When calcite-type scandium orthoborate is calculated with HSE06, the calculated minimum direct band gap is 6.34 eV.
We ran r²SCAN+U on neutral V_{O} in NiGeTeO₆ [P3̄1c] (O-rich conditions) and found that its energy of formation is 3.22 eV.
When Ba₁₅HfZr₄Ti₁₂O₄₈ [P1] is calculated with r2SCAN, the maximum on-site magnetic moment is 0.42 μ_B, the saturation magnetisation μ_0M_s is 0.00 T and the energy of the lowest non-ferromagnetic order relative to the ferromagnetic state is -8 meV per magnetic atom.
We ran r2SCAN on L12 TmPt₃ and found that its V/N is 16.7 Å3/atom. In experiments on it, the volume is 16.48 Å³/atom (diffraction).
When the (001) face of Ti₄Mo₂Si₅ [Ibam] is calculated with RPBE, the ΔE_H (RPBE) is -0.72 eV, the adsorption energy of OH calculated with the RPBE functional is -2.059 eV and the RPBE ΔΔE_ads (H − OH) is 1.34 eV.
We ran r2SCAN on the (001) surface of TmPd6Bi [P4/mmm] and found that its surface energy per unit area is 1.25 J/m².
When K3BN2 [P21/c] is calculated with r2SCAN, the V/N is 19.4 Å3/atom.
When B20 ruthenium monosilicide is calculated with the study of doping limits (r²SCAN, against HSE06's band edges), the n-type pinning energy below the CBM is -0.304 eV and the VBM-referenced Fermi energy at the hole-doping limit is -1.18 eV.
We ran PBEsol on HoIn [Pm-3m] and found that its B0 is 66 GPa.
We ran r2SCAN on the (100) face of Sc₂Ta₃Ge₄ [P2₁/c] (remark: on (100), next to Sc and Ta) and found that its r2SCAN dissociative adsorption energy of H₂O (adjacent fragments) is -2.58 eV.
We ran a hydrogen-like model (on r²SCAN's band mass) on Naᵢ in CuZn₂AlSe₄ [I4̄2m] (remark: a hydrogen-like estimate) and found that its donor ionization energy is 0.02 eV and its deepest defect level measured from the nearest band edge is 0.02 eV.
We ran G0W0 with spin-orbit coupling on HgC₃NH₁₀I₃ [P2₁/c] and found that its calculated energy band gap is 3.85 eV.
When Si₂BP [Pna2₁] is calculated with r2SCAN, the V/N is 15.2 Å3/atom.
We ran r2SCAN on the (100) face of pyrite-type MgSe₂ [Pa3̄] and found that its surface energy per unit area is 0.39 J/m².
When ilmenite-type magnesium metastannate is calculated with r2SCAN, the V/N is 11.3 Å3/atom.
When the (100) surface of Zr2TaSi2 [P4/mbm] is calculated with r2SCAN, the surface energy per unit area is 2.52 J/m².
When the (100) face of Li₄Ti₁₁O₂₄ [P1] is calculated with r2SCAN, the surface energy per unit area is 0.74 J/m².
When Na6Mo10O33 [P-1] is calculated with r2SCAN, the V/N is 13.8 Å3/atom. As measured, it has a volume of 13.54 Å³/atom (diffraction).
We ran r²SCAN+rVV10 on La₃AuO [Pm3̄m] and found that its calculated energy band gap is 0.00 eV.
We ran r2SCAN on Ba(SCN)2 [C2/c] and found that its net magnetic moment μ is 0.00 μ_B/atom.
When the (211) face of silver gallium ditelluride (AgGaTe₂) [I4̄2d] is calculated with r2SCAN, the surface energy per unit area is 0.37 J/m².
We ran r2SCAN on CaFe₂I₈ [C2/m] and found that its maximum on-site magnetic moment is 3.69 μ_B, its saturation magnetisation μ_0M_s is 0.00 T and its energy of the lowest non-ferromagnetic order relative to the ferromagnetic state is -19 meV per magnetic atom.
When the (110) face of Ti₂MoGe₆ [C222] is calculated with r2SCAN, the surface energy per unit area is 1.49 J/m².
We ran r2SCAN on 6H-barium ruthenium trioxide [P6₃/mmc] and found that its elastic shear modulus is 62 GPa and its Young's modulus (Y) is 163 GPa.
When the (112̄1) face of BaPd₃Ag₂ [P6/mmm] is calculated with RPA, on RPBE's structures, the E_ads(O) from the RPA is 0.37 eV.
When the (101) face of Ni₂Pd [I4/mmm] is calculated with r2SCAN, the work function Φ is 4.46 eV.
When GaSnF5 [C2/c] is calculated with HSE06, the calculated energy band gap is 4.96 eV.
We ran the study of adsorption in HSE06 (starting from r²SCAN's structures) on the (110) face of KCuO [I4/mmm] and found that its CO adsorption energy (HSE06) is -1.14 eV.
We ran r2SCAN on the (001) face of PrPdSb₂ [P4/nmm] and found that its work function Φ is 4.69 eV.
We ran r2SCAN on the (101) face of Sc₄HfN₅ [C2/m] and found that its surface energy per unit area is 1.47 J/m².
When BaCuGa [P213] is calculated with r2SCAN, the B0 is 46 GPa.
When Liᵢ in Ti₄GeN₂ [Cmcm] is calculated with r2SCAN, the Eb of one added Li atom is -2.88 eV, the single-Li insertion potential is -2.88 V, the ΔV_rel(Li_i) is 9.4 Å³ and the total magnetic moment of the cell with one extra Li atom relative to the pristine cell is 0.00 μ_B.